Calculated properties

MoSSe, chlorine-on-selenium substitution (Cl_Se) in a sheet, Cl doping level: 25% / DFT (LDA) (remark: doubtful) / vacuum work function 4.1 eV
ordered Hf0.5Zr0.5O2, slab model of the (010) surface, t_film ≈ 7 Å, surface ∥ parent {100}_tet / DFT-PBE / valence band maximum below the vacuum level 5.8 eV
Au2P3 [C2/m], neutral nitrogen interstitial (N_i), 30-site supercell, μ_Au at the Au-rich limit / LAK (remark: doubtful: it includes the strain energy of another functional's geometry) / E_f 2.3 eV
NiFe5 [Cmmm], (100) surface, 4.0 Å thick film / MACE-MPA-0 (machine-learned potential) / γ_surf 2.1 J/m^2
LaPt2GeSi [P4/nmm], (100) surface, 4.4 Å film / DFT-PBE / vacuum work function 4.1 eV
Pt2GeSi [P21/m], (010) surface, 3.6 Å film / DFT-PBEsol / mean density of states in a window of roughly ±0.2 eV centred on EF 0.630 states/eV per atom
GaCuS2 [Pmn2_1], (100) surface, 3.8 Å thick film / DFT-PBE / average nearest-neighbor distance ⟨dNN⟩ 2.217 Å / slab thickness between the outermost nuclei 2.415 Å / shortest interatomic contact 2.191 Å
RbBa2PCl2 [P-6m2], (11-20) surface, 4.5 Å film / DFT-PBEsol / valence band maximum below the vacuum level 3.1 eV
hexagonal GeO2, (0001) surface, 5.7 Å thick film / DFT-PBE / conduction band minimum below the vacuum level 6.0 eV
R8 Si / MACE-MPA-0 (machine-learned potential) (remark: doubtful) / atomic volume 18 Å^3/atom [measured: Si (Fd-3m): volume 20.02 Å³/atom (298 K, diffraction)]
ordered GeS0.5Se1.5 [C2], neutral vacancy on the selenium sublattice (V_Se) (site 2 of 2), supercell of 48 atoms / DFT-HSE06 / theoretical largest spacing between adjacent energy levels near the Fermi level 2.061 eV / theoretical energy of the lowest unoccupied state relative to the highest occupied state 2.061 eV
n = 2 Ruddlesden–Popper Ti2Sr3O7, neutral vacancy on the oxygen sublattice (V_O) (site 3 of 3), supercell of 24 atoms / DFT-PBE / maximum host-atom displacement Δr_max 0.166 Å
Ti2BaAs2O [P4/mmm], neutral titanium on the arsenic site (Ti_As), supercell of 24 atoms / DFT-PBE / mean density of states in a window of roughly ±0.4 eV centred on EF 0.753 states/eV per atom
SnGa3, slab model of the (010) surface, thickness ≈ 8 Å, indices referred to the ordered cell / DFT-PBE (remark: doubtful) / mean density of states in a window of roughly ±0.2 eV centred on EF 0.245 states/eV per atom
VTi2C2N [I4mm] / PET-MAD-S 1.6 (machine-learned potential) / elastic constant C44 136.5 GPa
AlPO4 [P2_1], (001) surface, 9.0 Å thick film / vdW-DF-cx / valence band maximum below the vacuum level 7.9 eV